First-principles data

Compound; Space group; Case; Functional; Result; experiment
In6S7 (hexaindium heptasulfide); P2_1/m; under biaxial strain of +1.5% in the (001) plane; PBEsol; calculated band-gap energy 0.15 eV; unstrained In6S7 (P21/m): band gap 0.93 eV (optical band-edge spectroscopy)
Pd2NiSi4; C2/m; under uniaxial strain of -0.8% in the [100] direction; HSE06; "DOS near EF (about ±0.2 eV) 0.265 states/eV per atom; strain energy Es 0.340 meV per atom; uniaxial tensile stress (negative in compression) -0.770 GPa"; -